GGA-PBE run on AuGe₂Ir (Pmn2₁, #31) finished: volume = 17.4 Å³/atom
GW (G0W0@PBE) run on N₂SiZn (P3m1, #156), biaxially strained by +2.25% in the (0001) plane, cell otherwise fixed finished: calculated band gap = 1.18 eV
CHGNet 0.3.0 (machine-learned potential) run on Ruddlesden-Popper O₄SnSr₂ (I4/mmm, #139), +2% (001) biaxial strain finished: energy relative to the unstrained cell = 5.854 meV/atom, mean in-plane stress, positive in tension = 2.840 GPa
HSE06@PBE run on Hf₃Se₅Te, 2D sheet, ε = +1.6% along the shortest lattice translation, zero transverse strain finished: ionization energy = 5.75 eV
GGA-PBE run on Fe2Co2PdNi (P4/mmm) finished: density = 8.967 g/cm³, mean distance to the nearest neighbour = 2.454 Å, lattice constant a = 2.879 Å, lattice constant c = 8.817 Å, mean distance from the Pd site to its 14 nearest neighbours = 2.770 Å
PBE0 run on RbAu (Pm-3m) finished: calculated band gap = 0.91 eV
PET-OMat-S+D3(BJ) (machine-learned potential) run on LaMgMoNaO₆ (F-43m, #216) finished: lowest optical phonon at the zone centre (negative if imaginary) = -194.8 cm⁻¹
DFT-LDA run on tetragonal BMo₂, +2% (001) biaxial strain finished: calculated band gap = 0.00 eV; vs measured: unstrained BMo2 (I4/mcm): band gap 0 eV (a metal, no gap)